Calculated properties

* KLaPdO3 (C2/m): r²SCAN volume 16.1 Å³ per atom [experiment: volume = 15.97 Å³/atom (294 K, diffraction)]
* rubidium chromium hafnium fluoride RbCrHfF7 (#8): r²SCAN+U formation energy -3.48 eV per atom
* cesium samarium zinc telluride CsSmZnTe3 (#63): GGA-PBE volume 38.6 Å³ per atom [experiment: volume = 36.31 Å³/atom (153 K, diffraction)]
* thallium copper manganese telluride TlCuMnTe2 (#119): HSE calculated band gap 1.07 eV
* Li6RhBr8 (I4/mmm): r²SCAN formation energy -1.45 eV per atom
* yttrium scandium sulfide YScS3 (#62): r²SCAN density 3.59 g/cm³, energy above competing phases 11 meV/atom, cohesive energy 5.70 eV/atom [experiment: YScS3 (orthorhombic, Pna21): density = 3.63 g/cm³ (single crystal, X-ray density)]
* SnNb2O6 (tin niobate) (#15): GGA-PBE net magnetic moment 0.00 μB per atom
* potassium titanium fluoride KTi2F7 (#69): r²SCAN+U formation energy -3.51 eV per atom
* monoclinic lithium metazirconate (#15): G0W0 from r²SCAN calculated excess of the least direct gap over the band gap by G0W0, before the exciton 0.02 eV
* GdCmO3 (#156): HSE calculated band gap 4.96 eV
* NiAg2Ba2O2Se2 (#139): r²SCAN volume 19.8 Å³ per atom
* CoAsP2 (Imm2): r²SCAN+rVV10 formation energy -0.42 eV per atom
* yttrium iron aluminum oxide Y3Fe2Al3O12 (#230), compare: mixture: DFT-LDA volume in LDA 10.89 Å³ per atom, formation energy in LDA -3.084 eV per atom, largest moment on an atom in LDA 3.76 μB
* Pa2Sc2ZrPt5 (Cmcm), no spin: r²SCAN formation energy -1.16 eV per atom
* Ba3Sb2 (tribarium diantimonide) (#164): r²SCAN net magnetic moment 0.00 μB per atom
* intermetallic LaPtIn2 (#63): GGA-PBE volume 24.2 Å³ per atom
* TbCuAs2 (P4/nmm): GGA-PBE density 8.13 g/cm³, energy above competing phases -43 meV/atom, states at Fermi level 0.25 per eV per atom
* rubidium tin arsenide Rb2SnAs2 (#72): r²SCAN calculated band gap 1.20 eV
* sodium magnesium cobalt hydride NaMgCoH6 (#216): GGA-PBE density 2.57 g/cm³, cohesive energy 2.59 eV/atom
* zirconium nickel arsenide Zr2NiAs (#11): r²SCAN density 7.05 g/cm³, energy above competing phases 143 meV/atom, cohesive energy 5.52 eV/atom, states at Fermi level 0.66 per eV per atom
* LaCeLu2O6 (Pmc21): r²SCAN+U formation energy -3.87 eV per atom
* Li5Cu2C12 (P-3m1): GGA-PBE shear modulus 66 GPa, Young's modulus 162 GPa
* thorium hafnium oxide Th3HfO8 (#121): r²SCAN density 9.80 g/cm³, energy above competing phases 71 meV/atom, cohesive energy 7.93 eV/atom
* EuBeSi (P63/mmc): r²SCAN+rVV10 shear modulus 61.8 GPa, Young's modulus 142 GPa
* iridium platinum boride IrPt2B2 (#194): r²SCAN formation energy -0.24 eV per atom
* manganese cobalt nickel germanide Mn2Co3NiGe2 (#122): r²SCAN density 8.66 g/cm³, energy above competing phases -19 meV/atom, cohesive energy 4.43 eV/atom, states at Fermi level 0.20 per eV per atom
* calcium ruthenium germanide CaRu3Ge2 (#191): r²SCAN largest atomic moment 0.63 μB, magnetisation 0.00 T, size of the spin polarisation at Fermi level 0.0 %, lead of parallel spins over the best other order -3 meV per magnetic atom
* tantalum niobium telluride Ta2Nb3Te10 (#164): r²SCAN+D4 volume 27.7 Å³ per atom
* zirconium rhodium arsenide ZrRhAs (#216): HSE calculated band gap 1.72 eV
* HfGe2O6 (#136): GGA-PBE formation energy -2.13 eV per atom
* Ge2SeS (Pmc21): rev-vdW-DF2 volume 22.6 Å³ per atom
* CaS (F-43m): r²SCAN+rVV10 density 1.95 g/cm³, cohesive energy 4.77 eV/atom [experiment: CaS (Fm-3m): cohesive energy = 222 kcal/mol; CaS (oldhamite, cubic, Fm-3m): density = 2.59 g/cm³]